BaSrCd4In2Ga2 (Amm2)
functional: DFT (r2SCAN)
volume: 26 Å³/atom

ordered Mg0.5Hg0.5S (P-4m2)
functional: PET-OMAD-S (machine-learned potential)
remark: without LO-TO splitting
top optical phonon: 346 cm-1

Lu2VAsO8 (I-4m2)
functional: DFT (PBEsol)
bulk modulus: 146 GPa

ordered In0.25Ga0.75P0.75As0.25 (R3m)
functional: DFT (r2SCAN)
remark: without LO-TO splitting
top optical phonon: 371 cm-1

ordered Al0.5In0.25Ga0.25P0.25Sb0.75 (Amm2)
functional: DFT (r2SCAN)
volume: 28 Å³/atom

ZnSe (Fm-3m)
functional: DFT (LDA)
remark: without LO-TO splitting
top optical phonon: 90 cm-1
experiment: ZnSe (zinc blende, F-43m): highest zone-centre phonon = 205 cm⁻¹ (powder, 300 K, Raman scattering)

Sr4AsBiO (I4mm)
functional: r2SCAN-L
remark: doubtful
hole mass (harmonic mean over directions): 0.333 m_e

NaCa2InBr6 (R3)
functional: DFT (PBEsol)
volume: 32 Å³/atom

Sc6Ga2O (Fm-3m)
functional: PET-OMAD-S (machine-learned potential)
shear modulus (Hill average): 48.63 GPa
Young's modulus (Hill average): 121.7 GPa
elastic constant C11: 136.0 GPa
elastic constant C12: 54.25 GPa
elastic constant C44: 54.61 GPa
Poisson's ratio (Hill average): 0.251

Hf4AsPTe4 (C2/m)
functional: DFT (PBEsol)
density of states within about 0.4 eV of the Fermi level: 0.335 states/eV per atom

half-Heusler ScPdBi
functional: B3LYP
computed smallest direct gap: 0.993 eV

CuRh2Zn (I-4m2)
functional: DFT (r2SCAN)
density: 10.54 g/cm³
mean distance to the nearest neighbour: 2.640 Å
lattice constant a: 3.733 Å
lattice constant c: 7.568 Å
mean distance from the Cu site to its 12 nearest neighbours: 2.652 Å

Ta2Se (P4/nmm)
functional: r2SCAN-L
computed band gap: 0.0 eV
experiment: band gap = 0 eV (a metal, no gap)

VInSbF6 (P3)
functional: PBEsol+SOC
net moment: 0.3 μB/atom

ordered Ba0.5Sr0.5CuCrAs2 (C222)
functional: SevenNet-l3i5 (machine-learned potential)
shear modulus (Hill average): 20.87 GPa
Young's modulus (Hill average): 55.50 GPa
highest zone-centre vibration of the computed cell: 234.2 cm⁻¹
energy of mixing from BaCuCrAs2 and SrCuCrAs2 in the I-4m2 structure: 5.196 meV/atom
Poisson's ratio (Hill average): 0.330
longitudinal speed of sound in a polycrystal: 3.732 km/s

TiSn2Se6 (P-31m)
functional: rVV10
volume: 26 Å³/atom

SrCaI4 (P2/m)
functional: HSE06+D3
lattice constant a: 7.146 Å
lattice constant b: 4.648 Å
lattice constant c: 8.082 Å
density: 3.931 g/cm³
mean distance to the nearest neighbour: 3.178 Å
β of the conventional cell: 90.17 °

Ag3AuInSn (P3m1)
functional: N12
volume: 19 Å³/atom

anatase TiO2 (I41/amd), +1.6% uniaxial strain along [001], other dimensions held
functional: DFT (r2SCAN)
mean distance to the nearest neighbour: 1.938 Å
shortest distance from O to its first shell of neighbours: 1.938 Å
longest distance from O to its first shell of neighbours: 2.000 Å

Li2PtO3 (C2/m), +2.25% strain along the [100] axis, no transverse cell relaxation
functional: DFT (PBEsol)
remark: without LO-TO splitting
top optical phonon: 586 cm-1

ordered Mg0.5Hg0.5Se0.75Te0.25 (R3m), using the Cd2Hg2Se3Te cell parameters
functional: DFT (r2SCAN)
remark: without LO-TO splitting
top optical phonon: 297 cm-1

Co4N (Pm-3m), +2.4% biaxial strain in the (001) plane, other dimensions held
functional: DFT (r2SCAN)
density of states within about 0.2 eV of the Fermi level: 0.967 states/eV per atom
spin polarisation near the Fermi level: -81.17 %
largest spin moment on one atom: 2.116 μB
energy relative to the unstrained cell: 18.43 meV/atom
mean in-plane stress, positive in tension: 11.38 GPa
experiment: Co4N (Pm-3m): ordered moment = 1.75 μB (film, for Co, 17 K, polarised neutron reflectivity at 0.5 T)

Al2CoRh3Ni2 (Fmmm)
functional: DFT (PBEsol)
mean distance from Rh to its 12 nearest neighbours: 2.637 Å

VW3CN3 (P3m1)
functional: DFT (PBEsol)
volume: 10 Å³/atom

Mn2Pt3 (I4/mmm)
functional: DFT (r2SCAN)
remark: not the ground state
energy of formation: -0.6 eV/atom

TiRh5 (Cmmm), +1% uniaxial strain along [001]
functional: DFT (r2SCAN)
lowest optical phonon at the zone centre (negative if imaginary): 130.4 cm⁻¹

SiC (P-6m2), +1% uniaxial strain parallel to [11-20]
functional: vdW-DF3-opt1
energy relative to the unstrained cell: 1.884 meV/atom
uniaxial stress, positive in tension: 4.544 GPa

BaYCuSe3 (Cmcm)
functional: r2SCAN+D3(BJ)
volume: 25 Å³/atom

Ba2PbF6 (Immm), (010) plane strained biaxially by +0.8%
functional: DFT (PBEsol)
lowest optical phonon at the zone centre (negative if imaginary): 27.88 cm⁻¹

ordered Sc0.25In0.375Ga0.375N (P3m1)
functional: PET-OMAD-S (machine-learned potential)
bulk modulus: 148 GPa

ScNiC2 (Amm2)
functional: DFT (LDA)
density of states within about 0.2 eV of the Fermi level: 0.356 states/eV per atom
mean Fermi velocity: 3.058 10⁵ m/s
shear modulus (Hill average): 113.1 GPa
Young's modulus (Hill average): 285.7 GPa
Poisson's ratio (Hill average): 0.263
longitudinal speed of sound in a polycrystal: 8.166 km/s

kesterite-type Ag2ZnGeS4
functional: TASK
computed smallest direct gap: 2.157 eV
experiment: Ag2ZnGeS4 (tetragonal, I-42m): band gap = 2.5 eV